Computed values

Formula & Space group & Case & Functional & Remark & Result & expt. \\
\hline
Bi2Sr4S & I4/mmm, no. 139 & - & MACE-MPA-0 (machine-learned potential) & - & softest optical mode frequency at q = 0 (negative if unstable) 28.81 1/cm & - \\
SnCa6Sr6Si5 & P-6, no. 174 & +0.75% (0001) biaxial strain & r2SCAN meta-GGA & doubtful: the gap is so narrow that the bands may be crossed or inverted & computed electronic band gap 0.0 eV & - \\
Pb4Mg3S7 & R-3m, no. 166 & under 1.5 GPa pressure & PET-MAD-S 1.6 (machine-learned potential) & - & V/N 22 Å³/atom & - \\
C20H20S2 & P-1, no. 2 & under 0.5 GPa pressure & r²SCAN+D3(BJ) & - & V/N 9 Å³/atom & C20H20S2 (P-1) at ambient pressure: volume 10.03 Å³/atom (300 K, diffraction) \\